Simulation summary

Within rVV10, SnIn4Te7 (P-3m1) (remark: without LO-TO splitting) is found to have a highest-frequency Γ mode without LO–TO splitting of 137 1/cm.
Within r²SCAN, HgInPTe (R3m, No. 160) (biaxially strained by +3% in the (10-10) plane) (remark: without LO-TO splitting) is found to have a highest-frequency Γ mode without LO–TO splitting of 280 1/cm.
Within N12, CdSnPAs (I2_12_12_1, No. 24) (biaxially strained by -2% in the (100) plane) (remark: without LO-TO splitting) is found to have a highest-frequency Γ mode without LO–TO splitting of 335 1/cm.
Cs2PdS2 (Immm, No. 71) was studied in PET-OMAD-S (machine-learned potential) (remark: without LO-TO splitting), where its highest-frequency Γ mode without LO–TO splitting equals 313 1/cm.
Within HSE, Cd3Zn4Se7 (R3, No. 146) (remark: without LO-TO splitting) is found to have a highest-frequency Γ mode without LO–TO splitting of 210 1/cm.
Within GGA-PBEsol, KCu3SSe (P3m1, No. 156) (remark: without LO-TO splitting) is found to have a highest-frequency Γ mode without LO–TO splitting of 414 1/cm.
Within GGA-PBEsol, C49 HfSi2 (Cmcm) (+1.5% biaxial strain in the (010) plane) (remark: without LO-TO splitting) is found to have a highest-frequency Γ mode without LO–TO splitting of 422 1/cm.
K5CuSb2 (R-3m, No. 166) was studied in GGA-PBEsol (remark: without LO-TO splitting), where its highest-frequency Γ mode without LO–TO splitting equals 245 1/cm.
RbVCl6 (R-3, No. 148) was studied in GGA-PBEsol (remark: without LO-TO splitting), where its highest-frequency Γ mode without LO–TO splitting equals 343 1/cm.
Within PET-OMAD-S (machine-learned potential), TiSe2 (Pbcn) (-2.4% biaxial strain in the (001) plane) (remark: without LO-TO splitting) is found to have a highest-frequency Γ mode without LO–TO splitting of 314 1/cm.
WSnO4 (Pnna) (+0.75% biaxial strain in the (100) plane) was studied in PET-OMAD-S (machine-learned potential) (remark: without LO-TO splitting), where its highest-frequency Γ mode without LO–TO splitting equals 941 1/cm. Experiment gives unstrained WSnO4 (Pnna) a highest zone-centre phonon of 778 cm⁻¹ (powder, micro-Raman spectroscopy).
Sr3BaS4 (Pm-3m, No. 221) was studied in SevenNet-l3i5+D3(BJ) (machine-learned potential) (remark: without LO-TO splitting), where its highest-frequency Γ mode without LO–TO splitting equals 213 1/cm.